[DFT-PBE] cobalt palladium telluride Co₃PdTe₄ (space group P2/m, monoclinic), -2.4% biaxial strain in the (100) plane (remark: doubtful): average volume per atom = 18.3 A^3/atom
[MACE-MPA-0 (machine-learned potential)] molybdenum mononitride (space group P6₃/mmc, hexagonal), +1% biaxial strain in the (0001) plane: average volume per atom = 10.1 A^3/atom; vs measured: unstrained MoN (P63mc): volume 10.01 Å³/atom (diffraction)
[PET-OMAD-S+D3(BJ) (machine-learned potential)] In₅P₂As₂Sb (space group Imm2, orthorhombic), +3% biaxial strain in the (001) plane: average volume per atom = 27.8 A^3/atom
[DFT-PBEsol] Ruddlesden-Popper ZrSr₂O₄ (space group I4/mmm, tetragonal): average volume per atom = 15.2 A^3/atom
[DFT-PBE] Co3O4 (space group Fd-3m), -1.5% uniaxial strain along [001] (remark: doubtful): average volume per atom = 9.2 A^3/atom; vs measured: unstrained Co3O4 (Fd-3m): volume 9.43 Å³/atom (301 K, diffraction)
[SevenNet-0 (machine-learned potential)] CsCl-type CuTi, started as CsCl type: average volume per atom = 14.6 A^3/atom; vs measured: CuTi (P4/mmm): volume 14.08 Å³/atom (diffraction)
[rigid-ion Morse (force field)] ordered Ge₀.₅Si₀.₅O₂ (space group C2, monoclinic), -1% biaxial strain in the (001) plane: average volume per atom = 17.1 A^3/atom
[DFT-PBEsol] zincblende lead selenide: average volume per atom = 38.9 A^3/atom; vs measured: PbSe (Fm-3m): volume 28.67 Å³/atom (298 K, diffraction)
[DFT-r2SCAN] HfGeSiO6 (space group P2): average volume per atom = 17.9 A^3/atom
[DFT-PBEsol] magnesium metasilicate (space group Cm, monoclinic), at 2.5 GPa: average volume per atom = 9.6 A^3/atom; vs measured: MgSiO3 (Pbca) at ambient pressure: volume 10.39 Å³/atom (diffraction)
[DFT-r2SCAN] Ti₂MoNbRu₄ intermetallic (space group Pmmm, orthorhombic), -3.6% biaxial strain in the (100) plane: average volume per atom = 14.3 A^3/atom
[DFT-PBE] ordered PbSi₀.₂₅Ge₀.₇₅ (space group Pm, monoclinic): average volume per atom = 32.4 A^3/atom
[DFT-PBEsol] lanthanum manganese iron silicide La₄MnFe₃Si₄ (space group P-4m2, tetragonal): average volume per atom = 19.3 A^3/atom
[WC] Mg3Se2Te (space group P3m1), +1.5% biaxial strain in the (0001) plane: average volume per atom = 29.1 A^3/atom
[DFT-PBEsol] bismuth ruthenium iron oxide Bi₂RuFeO₆ (space group R3, rhombohedral), +3.6% uniaxial strain along [0001]: average volume per atom = 12.3 A^3/atom
[MACE-MPA-0 (machine-learned potential)] MgCdSn2O6 (space group R3): average volume per atom = 12.5 A^3/atom
[DFT-PBE] silica (space group I4₁/amd, tetragonal): average volume per atom = 8.8 A^3/atom; vs measured: SiO2 (P3221): volume 12.56 Å³/atom (298 K, diffraction)
[PBE+U] Sb2Fe4O9 (space group Cc): average volume per atom = 11.8 A^3/atom
[rev-vdW-DF2] germanium selenide (space group Ibam, orthorhombic): average volume per atom = 24.4 A^3/atom; vs measured: GeSe (Pnma): volume 22.91 Å³/atom (diffraction)
[DFT-PBEsol] wurtzite cadmium sulfide: average volume per atom = 24.7 A^3/atom; vs measured: volume 25.12 Å³/atom (diffraction)
[DFT-PBEsol] PdNiAuZn intermetallic (space group F-43m, cubic): average volume per atom = 13.7 A^3/atom
[r2SCAN+rVV10] strontium zirconium titanium oxide Sr₂ZrTiO₆ (space group Pmm2, orthorhombic): average volume per atom = 13.2 A^3/atom
[MACE-MPA-0 (machine-learned potential)] MnSnSe3 (space group R3), +2% uniaxial strain along [0001]: average volume per atom = 25.2 A^3/atom
[CHGNet 0.3.0 (machine-learned potential)] Cu2ZnSnS4 (space group I-4): average volume per atom = 20.4 A^3/atom; vs measured: volume 20.02 Å³/atom (293 K, diffraction)